First-principles data

Crystal  Space group  observed  Functional  Shear modulus of elasticity [GPa]  Young modulus [GPa]  Negative ratio of transverse to axial strain  ρ [g/cm3]  Bulk modulus B [GPa]  Ranganathan–Ostoja-Starzewski anisotropy index
PRhV  Pnma, #62  -  r²SCAN  110  280  0.27  7.71  200  0.10
Ba₂Cu₂InO₇Y  P4/mmm, #123  -  r²SCAN  61.8  157  0.27  6.47  112  0.28
AgBaGeIn₂  I4mm, #107  -  r²SCAN  26.7  68.1  0.27  6.91  50.4  0.33
FeNi₃Ti₈  P4/mmm, #123  -  r²SCAN  67.8  177  0.31  5.94  154  0.24
Ga₈PtZr₂  P4/mmm, #123  -  r²SCAN  42.2  112  0.33  8.19  110  0.09
SnTe  Cmcm  SnTe (Fm-3m): shear modulus = 20.8 GPa (isotropic average of measured elastic constants), Young's modulus = 51.2 GPa (ultrasonic pulse echo), Poisson's ratio = 0.3 (ultrasonic pulse echo); SnTe (cubic, Fm-3m): bulk modulus = 44.7 GPa (single crystal, 150 K, from single-crystal elastic constants); SnTe (β, cubic, Fm-3m): density = 6.445 g/cm³  r²SCAN+rVV10  19.0  47.2  0.24  6.46  27.9  5.8
B₆Mg₂W  P6/mmm, #191  -  r²SCAN  197  453  0.15  6.13  213  0.15
Cr₄K₂O₁₃  Pc, #7  density = 2.66 g/cm³ (X-ray density, X-ray diffraction)  r²SCAN  8.4  21.5  0.28  2.72  16.0  1.2
AuCr₂Pd₉  P4/mmm, #123  -  r²SCAN  52.1  142  0.36  11.6  171  1.3
C₂₃H₁₈Ag₂N₁₂  P1, #1  -  r²SCAN+rVV10  3.9  10.7  0.37  1.79  12.9  4.8
CaScMg6  P4/mmm  -  r²SCAN  19.3  49.4  0.28  1.93  37.1  4.3
Hf2Ti2Al3  P6/mmm  -  r²SCAN  97.4  231  0.19  7.21  123  0.02
AgGeTaO5  C2/c  -  r²SCAN  39.4  105  0.33  6.97  85.8  3.2
Ca2NI  P63/mmc  -  r²SCAN  36.0  88.8  0.23  4.03  55.0  0.18
CuIrTi₄  P4/mmm, #123  -  r²SCAN  76.9  198  0.29  8.07  157  0.59
CeO₈PbV₂  I4̄m2, #119  -  r²SCAN  34.1  93.0  0.36  5.48  108  5.0
Pd₄W  I4/m, #87  -  r²SCAN  85.6  229  0.34  13.7  231  0.90
La2ZnMnO6  P21/c  -  r²SCAN+U  74.3  194  0.30  6.92  162  0.10
Ca₂S₅Sb₂  P2₁/c, #14  density = 3.52 g/cm³ (X-ray density, X-ray diffraction)  r²SCAN+rVV10  21.5  54.4  0.26  3.56  38.0  0.79
Cu₂Sc₃Zn₄  C2/m, #12  -  r²SCAN  48.5  124  0.28  5.87  89.4  0.42
BaV2(P2O7)2  P-1  -  r²SCAN+U  43.5  104  0.19  3.41  53.5  0.49
Se₅Y₆Zn  C2/m, #12  -  r²SCAN  45.6  113  0.24  5.66  73.3  0.92
beta-ErH₂  Fm3̄m, #225  density = 8.36 g/cm³ (fluorite); ErH2 (Fm-3m): Young's modulus = 155 GPa (film, nanoindentation)  r²SCAN  63.0  154  0.22  8.47  93.1  0.52
AuNiV₂  P4/mmm, #123  -  r²SCAN  69.8  183  0.31  10.9  162  5.5